Compound	Symmetry	Theory	Cell volume per atom [Å3/atom]	measured
SrSn2P2	R-3m, no. 166	r²SCAN	26.2	-
rhombohedral FeF3	R-3c	r2SCAN+U	12.8	volume = 12.98 Å³/atom (diffraction)